formula  symmetry  system  method  remark  result  measured
layered perovskite VSr$_{2}$O$_{4}$  -  (0 0 1) slab, 6.3 Å film  DFT (PBE)  -  mean density of states in a window of roughly ±0.2 eV centred on E$_{F}$ 0.390 states/eV per atom; degree of spin polarisation around E$_{F}$ 84.08 %; largest local spin magnetic moment μ$_{spin}$ 0.558 μB  -
Si$_{3}$N$_{4}$  -  (0001)-oriented slab, about 7 Å thick, with Sb for the outermost N  DFT-LDA  -  ionization energy 5.42 eV  -
ZrMo2S6  Cm  sheet, 2 layers  DFT (PBE)  -  mean density of states in a window of roughly ±0.2 eV centred on E$_{F}$ 0.582 states/eV per atom  -
CSi$_{3}$  #6  In-on-Si substitution (site 9 of 9), 1 in 18  r2SCAN meta-GGA  -  mean density of states in a window of roughly ±0.4 eV centred on E$_{F}$ 0.092 states/eV per atom  -
Cu$_{2}$Rh  #139  (0 0 1) slab, 16.4 Å film  DFT (PBE)  -  work function Φ 4.52 eV  -
YSb  #216  Ca-on-Y substitution, 1 in 16  r2SCAN meta-GGA  -  calculated widest band gap in the vicinity of the Fermi level 1.707 eV; calculated highest occupied to lowest unoccupied eigenvalue gap 0.000 eV  -
VCo$_{2}$Li$_{3}$O$_{6}$  #12  neutral O vacancy (next to 1 Co, 3 Li and 2 V), 24-atom cell  DFT (PBEsol)  -  average displacement of first-nearest-neighbor atoms away from the defect site 0.045 angstrom; maximum host-atom displacement 0.136 angstrom  -
SnCu$_{2}$S$_{3}$  #9  -  DFT (PBE)  -  cell parameter a 6.709 angstrom; b 11.62 angstrom; cell parameter along the c axis 6.740 angstrom; angle between the a and c axes of the conventional cell 109.7 degrees  a = 6.653, b = 11.537, c = 6.665 Å (single crystal, single-crystal X-ray diffraction, on the paper's own axes)
Mg$_{8}$S$_{4}$Se$_{3}$Te  #156  neutral S interstitial, 48-atom cell, from the pure elements  optB88-vdW  doubtful: it includes the strain energy of another functional's geometry  formation energy E$_{f}$ 0.85 eV  -
In$_{2}$Sc$_{3}$N$_{5}$  #71  -  PET-OMat-S (machine-learned potential)  -  E$_{form}$ -1.05 eV atom⁻¹  -
AlWAs  #107  -  optB88-vdW  -  mean density of states in a window of roughly ±0.2 eV centred on E$_{F}$ 0.150 states/eV per atom; average v$_{F}$ 4.189 10⁵ m/s  -
ZnLaSbS  #129  Zr-on-La substitution, 1 in 8  r2SCAN meta-GGA  -  mean density of states in a window of roughly ±0.4 eV centred on E$_{F}$ 0.084 states/eV per atom  -
SnSiO$_{4}$  #31  (1 0 0) slab, 8.9 Å film  PBE0@PBE  -  E$_{vac}$ − E$_{CBM}$ 5.18 eV  -
CaSb2  -  (010) film, about 9 Å thick, with La for the outermost Ca  HSE06+D3(BJ)  doubtful: this k-mesh is coarse for a metal  work function Φ 3.90 eV  -
Ni$_{2}$AsBi  #187  -  DFT (PBEsol)  -  Θ$_{D}$ (elastic) 244.2 K  -
NiSi2  Fm-3m  (111) surface, 6.2 Å film  DFT (PBE)  -  mean density of states in a window of roughly ±0.2 eV centred on E$_{F}$ 0.437 states/eV per atom  -
TiHfPb$_{2}$O$_{6}$  #107  Cu-on-Pb substitution, 1 in 8  HSE06 hybrid DFT  -  calculated widest band gap in the vicinity of the Fermi level 3.288 eV; calculated highest occupied to lowest unoccupied eigenvalue gap 3.288 eV; net spin magnetic moment per cell 1 μB; largest local spin magnetic moment μ$_{spin}$ 0.687 μB  -
SnSiGe$_{2}$  #115  neutral Sn vacancy, 32-atom cell, from the pure elements  DFT (PBEsol)  -  formation energy E$_{f}$ 1.94 eV  -
Ga$_{2}$TeS  -  freestanding sheet  HSE06@PBE  -  calculated energy band gap 1.59 eV  -
Mg3Cd  P63/mmc  (0001) surface, 7.6 Å film  DFT (PBEsol)  doubtful: it includes the strain energy of another functional's geometry  surface energy per unit area 0.65 J m⁻²  -
Al  -  (0001)-oriented slab, about 12 Å thick, with In for the outermost Al  DFT-LDA  -  work function Φ 3.91 eV  -
HfCs$_{2}$Cl$_{6}$  #225  (1 1 1) slab, 17.9 Å film  DFT-LDA  -  calculated energy band gap 4.05 eV  bulk HfCs2Cl6 (Fm-3m): optical gap = 5.6 eV (powder, photoluminescence excitation maximum of the intrinsic 375 nm emission)
BiSb$_{3}$Se$_{2}$Te$_{4}$  #8  neutral Sb-on-Se antisite (6-fold site), 30-atom cell  PBE+D3  -  calculated highest occupied to lowest unoccupied eigenvalue gap 0.000 eV  -
Cd4H5F3  P-43m  -  DFT (PBE)  -  CBM effective mass 0.32 m₀  -
Cu$_{5}$Au  -  (001)-oriented slab, about 13 Å thick ({111} on the underlying cubic axes)  DFT (PBEsol)  -  mean density of states in a window of roughly ±0.2 eV centred on E$_{F}$ 0.283 states/eV per atom  -
Hg$_{2}$Cd$_{2}$SeTe$_{3}$  #160  (11-20) slab, 11.6 Å film  PBE+D3(BJ)  -  E$_{vac}$ − E$_{CBM}$ 4.31 eV  -
LaBC  #107  (1 0 0) slab, 6.0 Å film  LDA+SOC  -  surface energy per unit area 1.40 J m⁻²  -
PdIrSi$_{2}$  #31  (1 0 0) slab, 8.7 Å film  DFT (PBEsol)  -  surface energy per unit area 2.12 J m⁻²  -
NbVSe$_{4}$  #10  freestanding sheet, 2 layers  PBE+D3(BJ)  -  energy of cleavage 0.62 J m⁻²  -
L10 NiFe  P4/mmm  (110) surface, 10.5 Å film  DFT (PBEsol)  -  mean density of states in a window of roughly ±0.2 eV centred on E$_{F}$ 0.886 states/eV per atom; degree of spin polarisation around E$_{F}$ -53.58 %; largest local spin magnetic moment μ$_{spin}$ 2.894 μB  -
corundum-type In2O3  R-3c  (0001) surface, 9.7 Å film  HSE06@PBE  -  calculated minimum direct band gap 2.811 eV  bulk In2O3 (Ia-3): optical gap = 3.7 eV
InSbSeTe$_{2}$  #160  freestanding sheet, 1 layer  DFT-LDA  -  energy of cleavage 0.38 J m⁻²  -